First-principles data

With r2SCAN meta-GGA, we obtain for B2Lu2Na2O10Te in P2_1/c (remark: without LO-TO splitting) a maximum zone-center phonon frequency (no LO-TO splitting) of 1379 1/cm.
With r2SCAN meta-GGA, we obtain for Pt5ZnAs (platinum zinc arsenide) in P4/mmm (remark: without LO-TO splitting) a maximum zone-center phonon frequency (no LO-TO splitting) of 230 1/cm.
Calculations on Cr23C6 in Fm-3m with r2SCAN meta-GGA (remark: without LO-TO splitting) yield a maximum zone-center phonon frequency (no LO-TO splitting) of 595 1/cm.
With r2SCAN meta-GGA, we obtain for apatite-type BrO12P3Sr5 (remark: without LO-TO splitting) a maximum zone-center phonon frequency (no LO-TO splitting) of 1095 1/cm.
With r2SCAN meta-GGA, we obtain for Sc3MgN (scandium magnesium nitride) in Pm-3m (remark: without LO-TO splitting) a maximum zone-center phonon frequency (no LO-TO splitting) of 396 1/cm.
With r2SCAN meta-GGA, we obtain for In2S3 (indium sulfide) in C2/m (remark: has imaginary modes; without LO-TO splitting) a maximum zone-center phonon frequency (no LO-TO splitting) of 359 1/cm. Experiment gives In2S3 (tetragonal defect spinel, I41/amd) a highest zone-centre phonon of 367 cm⁻¹ (Raman scattering).
With r2SCAN meta-GGA, we obtain for AlBCu2S4 in I-4 (remark: without LO-TO splitting) a maximum zone-center phonon frequency (no LO-TO splitting) of 604 1/cm.
With r2SCAN meta-GGA, we obtain for AuF4 (gold fluoride) in Fdd2 (remark: without LO-TO splitting) a maximum zone-center phonon frequency (no LO-TO splitting) of 636 1/cm.
With r²SCAN+U, we obtain for ZnCo2O4 (zinc cobalt oxide) in Fd-3m (remark: without LO-TO splitting) a maximum zone-center phonon frequency (no LO-TO splitting) of 730 1/cm. Measurements on ZnCo2O4 (spinel, Fd-3m) find a highest zone-centre phonon of 686.31 cm⁻¹ (A1g, highest Raman mode, cation-disordered electrodeposited film, Raman spectroscopy).
Calculations on α′-Ag3In with r2SCAN meta-GGA (remark: without LO-TO splitting) yield a maximum zone-center phonon frequency (no LO-TO splitting) of 148 1/cm.
With r2SCAN meta-GGA, we obtain for BiIO2Sr in Cmcm (remark: without LO-TO splitting) a maximum zone-center phonon frequency (no LO-TO splitting) of 537 1/cm.
Calculations on Ag6MnF12 (silver manganese fluoride) in R-3 with r²SCAN+U (remark: without LO-TO splitting) yield a maximum zone-center phonon frequency (no LO-TO splitting) of 563 1/cm.
Calculations on MoRu3 intermetallic in Pmm2 with r2SCAN meta-GGA (remark: without LO-TO splitting) yield a maximum zone-center phonon frequency (no LO-TO splitting) of 231 1/cm.
Calculations on Ag3InAl2Se6 in I-4 with r²SCAN+rVV10 (remark: without LO-TO splitting) yield a maximum zone-center phonon frequency (no LO-TO splitting) of 374 1/cm.
With r²SCAN+rVV10, we obtain for Ba4Cl6O in P6_3mc (remark: without LO-TO splitting) a maximum zone-center phonon frequency (no LO-TO splitting) of 341 1/cm.
Calculations on BiO8P2Y in I-4m2 with r2SCAN meta-GGA (remark: without LO-TO splitting) yield a maximum zone-center phonon frequency (no LO-TO splitting) of 1055 1/cm.
With r2SCAN meta-GGA, we obtain for Mg6Sn2Ge in P-3m1 (remark: without LO-TO splitting) a maximum zone-center phonon frequency (no LO-TO splitting) of 274 1/cm.
With r2SCAN meta-GGA, we obtain for cubic SrSnO3 in Pm-3m (remark: without LO-TO splitting) a maximum zone-center phonon frequency (no LO-TO splitting) of 703 1/cm.
Calculations on Pd3S (palladium sulfide) in Cmcm with r2SCAN meta-GGA (remark: without LO-TO splitting) yield a maximum zone-center phonon frequency (no LO-TO splitting) of 360 1/cm.
With PBEsol+U, we obtain for Ba2InIrO6 (barium indium iridium oxide) in C2/m (remark: has imaginary modes; without LO-TO splitting) a maximum zone-center phonon frequency (no LO-TO splitting) of 760 1/cm.
Calculations on Zn2MnTaO6 (zinc manganese tantalum oxide) in P1 with r²SCAN+U (remark: without LO-TO splitting) yield a maximum zone-center phonon frequency (no LO-TO splitting) of 784 1/cm.
Calculations on Ba2CaGa2O6 (barium calcium gallium oxide) in I4/mmm with r2SCAN meta-GGA (remark: has imaginary modes; without LO-TO splitting) yield a maximum zone-center phonon frequency (no LO-TO splitting) of 565 1/cm.
With r2SCAN meta-GGA, we obtain for Sr2LaTa3O11 (strontium lanthanum tantalum oxide) in Immm (remark: has imaginary modes; without LO-TO splitting) a maximum zone-center phonon frequency (no LO-TO splitting) of 859 1/cm.
Calculations on HP-Bi2O3 with r2SCAN meta-GGA (remark: without LO-TO splitting) yield a maximum zone-center phonon frequency (no LO-TO splitting) of 566 1/cm.
With r2SCAN meta-GGA, we obtain for B5CuO10Tb in Ibam (remark: without LO-TO splitting) a maximum zone-center phonon frequency (no LO-TO splitting) of 1467 1/cm.
With r2SCAN meta-GGA, we obtain for Sr2LaSbO6 in Pn-3 (remark: has imaginary modes; without LO-TO splitting) a maximum zone-center phonon frequency (no LO-TO splitting) of 726 1/cm.
With r²SCAN+U, we obtain for beta-B4NiO7 (remark: without LO-TO splitting) a maximum zone-center phonon frequency (no LO-TO splitting) of 1182 1/cm.
With r2SCAN meta-GGA, we obtain for AlBLi2O4 in P2_1/c (remark: without LO-TO splitting) a maximum zone-center phonon frequency (no LO-TO splitting) of 1432 1/cm.
With PBEsol+U, we obtain for Sr2AuRhO6 (strontium gold rhodium oxide) in C2/m (remark: without LO-TO splitting) a maximum zone-center phonon frequency (no LO-TO splitting) of 677 1/cm.
With r2SCAN meta-GGA, we obtain for EuLiO12P4 in C2/c (remark: without LO-TO splitting) a maximum zone-center phonon frequency (no LO-TO splitting) of 1311 1/cm.
Calculations on Sm3RuO7 in Amm2 with r2SCAN meta-GGA (remark: without LO-TO splitting) yield a maximum zone-center phonon frequency (no LO-TO splitting) of 763 1/cm.
With r2SCAN meta-GGA, we obtain for BaPr2CoS5 in I4/mcm (remark: without LO-TO splitting) a maximum zone-center phonon frequency (no LO-TO splitting) of 383 1/cm.